DFT results

formula, space group, case, functional, remark, result, expt.
rhombohedral ZnGePAs, "R3m, #160", at 2 GPa, optB86b-vdW, -, volume 21.1 Å³ per atom, -
cubic Zr3Zn, "Pm-3m, #221", -, SCAN, -, density of states within about 0.2 eV of the Fermi level 0.873 states/eV per atom, -
tetragonal BeSe, "P4/nmm, #129", +0.5% uniaxial strain along [100], r2SCAN+D3(BJ), -, lowest optical phonon at the zone centre (negative if imaginary) 137.6 cm⁻¹, -
orthorhombic Zr2TaN3, "Immm, #71", -, hybrid DFT (HSE06), -, calculated band gap 0.00 eV, -
ErPdBi, F-43m, -, DFT-PBEsol, -, largest spin moment on one atom 2.578 μB, -
trigonal In3Al3As2Sb4, "P3m1, #156", on the lattice of In3Al3P2Sb4, DFT (r2SCAN), without LO-TO splitting, highest zone-center phonon 362 cm⁻¹, -
orthorhombic SiTeS, "I212121, #24", -, DFT (r2SCAN), -, volume 28.7 Å³ per atom, -
Lu4Te5S, Pm, -, PET-MAD-S 1.6 (machine-learned potential), -, formation energy -1.67 eV per atom, -
tetragonal Al2CO, "P-4m2, #115", +2% biaxial strain in the (001) plane, TM, -, calculated band gap 1.39 eV, -
TaW5Li4, Cmmm, -, DFT-PBEsol, -, transverse speed of sound in a polycrystal 1.725 km/s; elastic Debye temperature 229.0 K, -
triclinic Te2O3F2, "P-1, #2", +2% biaxial strain in the (001) plane, vdW-DF-cx, -, calculated smallest direct gap 3.591 eV, -
hexagonal TaAs, "P-62m, #189", -, DFT-PBEsol, -, density of states within about 0.2 eV of the Fermi level 0.439 states/eV per atom, -
HfTiS2Se2, C2/m, -, r2SCAN+rVV10, -, calculated smallest direct gap 0.185 eV, -
triclinic AgBi3S6, "P-1, #2", -, DFT-PBEsol, -, formation energy -0.23 eV per atom, -
tetragonal SrCoGa, "P4/nmm, #129", -, MACE-MPA-0 (machine-learned potential), -, formation energy -0.25 eV per atom, -
β-GaSe, -, -, rVV10, without LO-TO splitting, highest zone-center phonon 287 cm⁻¹, "highest zone-centre phonon = 306.4 cm⁻¹ (hexagonal layered (beta), single crystal, Raman scattering)"